In the lab, MgO2 (Pa-3) shows an optical gap of 4.41 eV (nanostructure, UV-Vis absorption). According to HSE06 hybrid DFT, cubic MgO2 [Pa-3] has a calculated band gap of 6.35 eV.
At the DSH level, triclinic Y2AlInBr8 [P-1] (on the lattice of Y2AlInI8) shows a calculated smallest direct gap of 4.229 eV.
At the r2SCAN meta-GGA level, ScAl2B6 [P6/mmm] shows a density of states within about 0.2 eV of the Fermi level of 0.173 states/eV per atom.
According to PET-OMat-S (machine-learned potential), tetragonal AgCd2InS4 [I-42m] has a volume of 25.7 Å³/atom.
At the DFT (PBEsol) level, tetragonal Ba10SrLa [I4/mmm] shows a volume of 54.6 Å³/atom.
According to WC, tetragonal MnCo5Pd2 [I4/mmm] has a density of states within about 0.2 eV of the Fermi level of 1.077 states/eV per atom, a spin polarisation near the Fermi level of -59.30 % and a largest spin moment on one atom of 3.213 μB.
According to HISS, monoclinic Al4N3P [Pm] has a mean electron effective mass of 0.29 m_e.
According to r2SCAN0, monoclinic AgPbAlTe3 [Cm] has a calculated smallest direct gap of 2.559 eV.
At the DFT (PBEsol) level, TiZrCrRu [P4mm] shows a net magnetic moment of 0.32 μB/atom.
According to DFT-LDA, La2SbSe [C2/m] has a density of states within about 0.4 eV of the Fermi level of 0.391 states/eV per atom.
According to BEEF-vdW, monoclinic Sn5PbAs6 [Cm] has a calculated band gap of 0.00 eV.
In experiments on unstrained SrCu2O2 (I41/amd), a = 5.48, c = 9.82 Å and the density is 5.51 g/cm³ (single crystal, direct density measurement). According to r2SCAN meta-GGA, SrCu2O2 [I41/amd] (+1.6% uniaxial strain along [110]) has a lattice constant a of 5.486 Å, a lattice constant c of 9.760 Å, a density of 5.579 g/cm³, a mean distance to the nearest neighbour of 1.955 Å, a shortest distance from O to its first shell of neighbours of 1.832 Å and a longest distance from O to its first shell of neighbours of 1.832 Å.